Simulation summary

| compound | space group | system | functional | remark | result | lab value |
|---|---|---|---|---|---|---|
| monoclinic Ge3SiO8 | C2/m | - | MACE-MPA-0+D3(BJ) (machine-learned potential) | - | formation enthalpy -2.13 eV per atom | - |
| GaS | R-3m | -3% uniaxial strain along [1-100], other dimensions held | PBE+D3(BJ) | - | calculated lowest direct band-gap energy E_dir 1.745 eV | GaS (3-layer polytype, R-3m): band gap 2.55 eV (film, room-temperature photoluminescence) |
| Cu2Co3Ni3 | P-4m2 | - | PBEsol | - | magnetic moment per atom 0.82 Bohr magnetons per atom | - |
| hexagonal CaMg14Nb | P-6m2 | +0.8% isotropic strain within the (0001) plane | r²SCAN+D3(BJ) | - | density of states N(E) averaged over approximately EF ± 0.4 eV 0.560 states/eV per atom; E_strain 0.944 meV atom⁻¹; average in-plane stress (tensile positive) 0.804 GPa | - |
| hcp La | P6_3/mmc | - | PET-OMat-S (machine-learned potential) | - | V/N 37.6 Å³ per atom | La (Fm-3m): volume 37.03 Å³/atom (diffraction) |
| BaSrO2 | R-3m | R-3m order | B3LYP | - | calculated E_gap 4.28 eV | - |
| orthorhombic GeSiO4 | Pmn2_1 | - | PBE+D3 | - | hole eff. mass (directional harmonic avg.) 1.330 m_e | - |
| orthorhombic CrTiZrN3 | Imm2 | -0.5% isotropic strain within the (001) plane | PBE | - | density of states N(E) averaged over approximately EF ± 0.2 eV 0.357 states/eV per atom; spin polarization ratio near the Fermi energy -15.78 %; highest spin moment of any atom 2.099 μB; E_strain 0.799 meV atom⁻¹; average in-plane stress (tensile positive) -2.396 GPa | - |
| SnPtS3Se | - | sheet, +1.5% uniaxial strain along a shortest lattice vector | PBE0@PBE | doubtful | ionization energy 7.28 eV | - |
| rhombohedral Pd3Ag3Sn2 | R-3m | - | PBE | - | formation enthalpy -0.24 eV per atom | - |
| orthorhombic TaReB | Fmmm | - | LDA | - | density of states N(E) averaged over approximately EF ± 0.2 eV 0.607 states/eV per atom | - |
| rhombohedral Al2AsSb | R3m | - | PET-OMat-S+D3(BJ) (machine-learned potential) | - | C44 28.26 GPa | - |
| MoS2 | - | two-dimensional crystal, isotropic in-plane strain of +2.4% | r2SCAN | - | calculated E_gap 1.14 eV | - |
| AuTe2I | Pmma | -3% biaxial strain in the (001) plane | PBE+D3 | doubtful | density of states N(E) averaged over approximately EF ± 0.2 eV 0.125 states/eV per atom | - |
| rhombohedral Pt2Co3Si10 | R-3m | - | r2SCAN | - | formation enthalpy -0.42 eV per atom | - |
| rhombohedral Ni3O2 | R-3m | - | PBE | - | density ρ 6.005 g/cm³; nearest-neighbor distance averaged over all atoms 1.789 Å; unit-cell parameter a 5.837 Å; length of lattice vector c 5.851 Å; avg. NN distance at the O site (6 neighbors) 2.363 Å | - |
| rhombohedral BaTiO3 | - | uniaxial strain ∥ [0001]: +2%, transverse dimensions constant | PBE | - | nearest-neighbor distance averaged over all atoms 2.053 Å; minimum first-shell coordination distance d_min of Ba 2.814 Å; longest Ba–neighbour distance in the first coordination sphere 3.049 Å | - |
| hexagonal SiC | P6_3/mmc | - | PBEsol | - | density of states N(E) averaged over approximately EF ± 0.2 eV 0.117 states/eV per atom; E − E(P63mc) 707.1 meV atom⁻¹ | - |
| tetragonal Sr2HfSnO6 | I4/m | uniaxially strained by +2% along [110] | SevenNet-0+D3(BJ) (machine-learned potential) | - | V/N 13.7 Å³ per atom | - |
| rhombohedral Ni3SnPbS2 | R-3m | - | PBE+rVV10L | - | density of states N(E) averaged over approximately EF ± 0.2 eV 0.525 states/eV per atom | - |
| SnGeO4 | - | two-dimensional crystal, +0.8% uniaxial strain along the shortest lattice vector | HSE06 | - | ionization energy 9.69 eV | - |
| monoclinic WTi3O8 | Cm | - | MACE-MPA-0 (machine-learned potential) | - | frequency of the lowest Γ-point optical mode (negative values denote imaginary frequencies) -39.10 cm^-1 | - |
| Bi2Ru2O7 pyrochlore | - | -0.5% isotropic strain within the (110) plane | MACE-MPA-0+D3(BJ) (machine-learned potential) | - | E_strain 0.512 meV atom⁻¹; average in-plane stress (tensile positive) -1.305 GPa | - |
| monoclinic MoCrSi2 | P2_1 | -0.8% isotropic strain within the (100) plane | CHGNet 0.3.0 (machine-learned potential) | - | V/N 13.4 Å³ per atom | - |